First-principles data

According to r2SCAN meta-GGA, Re(In) (site 1 of 2) in bixbyite In2O3 in #206 (1 in 16) has a lattice parameter a of 10.19 Å, an average distance from the dopant site to its 6 nearest neighbors of 2.054 Å and a ΔV/V (per-atom volumes) of 0.196 %.
According to r2SCAN meta-GGA, V3S4 in P63/m has a lattice parameter a of 9.090 Å and a c lattice constant of 3.233 Å. In the lab, it shows a = 9.099, c = 3.297 Å (100 K, diffraction).
According to r2SCAN meta-GGA, HfFeIn5 in Pmmm has a lattice parameter a of 4.495 Å, a lattice constant b of 4.495 Å and a c lattice constant of 7.393 Å.
At the r2SCAN meta-GGA level, Ta4CoSi in #97 shows a lattice parameter a of 6.155 Å, a c lattice constant of 4.973 Å, a volumetric mass density of 14.29 g/cm^3, a mean nearest-neighbour distance of 2.579 Å and a min. internuclear distance of 2.487 Å.
At the r2SCAN meta-GGA level, Ti5Au2Al in I4/mmm shows a lattice parameter a of 4.046 Å, a c lattice constant of 16.29 Å, a volumetric mass density of 8.221 g/cm^3, a mean nearest-neighbour distance of 2.793 Å and a min. internuclear distance of 2.773 Å.
At the DFT (PBEsol) level, MnCu4In in #186 shows a lattice parameter a of 4.870 Å, a c lattice constant of 7.816 Å, a volumetric mass density of 8.769 g/cm^3, a mean nearest-neighbour distance of 2.537 Å and a min. internuclear distance of 2.393 Å.
According to r2SCAN meta-GGA, Al(Zn) in Ca3Ni2Zn2Sb4 in #164 (1 in 6) has a lattice parameter a of 4.334 Å, a c lattice constant of 16.20 Å, an average distance from the dopant site to its 7 nearest neighbors of 2.894 Å and a ΔV/V (per-atom volumes) of 0.408 %.
At the r2SCAN meta-GGA level, Sc6WSi7 in #5 (middle pair) shows a lattice parameter a of 13.73 Å, a lattice constant b of 9.727 Å, a c lattice constant of 8.569 Å and a shortest W–W distance of 4.144 Å.
According to r2SCAN meta-GGA, Ge(B) in low-pressure Mg3BN3 (16.7% Ge) has a lattice parameter a of 3.543 Å, a c lattice constant of 16.25 Å, an average distance from the dopant site to its 2 nearest neighbors of 1.764 Å and a ΔV/V (per-atom volumes) of 2.087 %.
At the DFT (PBEsol) level, CsGdCdSe3 in Cmcm shows a lattice parameter a of 4.255 Å, a lattice constant b of 15.84 Å and a c lattice constant of 11.04 Å. In experiments on CsGdCdSe3 (Cmcm), a = 4.278, b = 15.832, c = 11.155 Å (153 K, diffraction, on the paper's own axes).
According to r2SCAN meta-GGA, Au substituting for Sb in rhombohedral Sb in R-3m (6.25% Au) has a lattice parameter a of 4.284 Å, a c lattice constant of 11.23 Å, an average distance from the dopant site to its 6 nearest neighbors of 2.974 Å and a ΔV/V (per-atom volumes) of -5.816 %.
According to r2SCAN meta-GGA, Ir substituting for Co (next to 5 Co, 2 Nb and 6 Ti) in Ti5NbCo6 in C2/m (1 in 12) has a lattice parameter a of 7.742 Å, a lattice constant b of 11.75 Å, a c lattice constant of 4.072 Å, an average distance from the dopant site to its 13 nearest neighbors of 2.720 Å and a ΔV/V (per-atom volumes) of 1.577 %.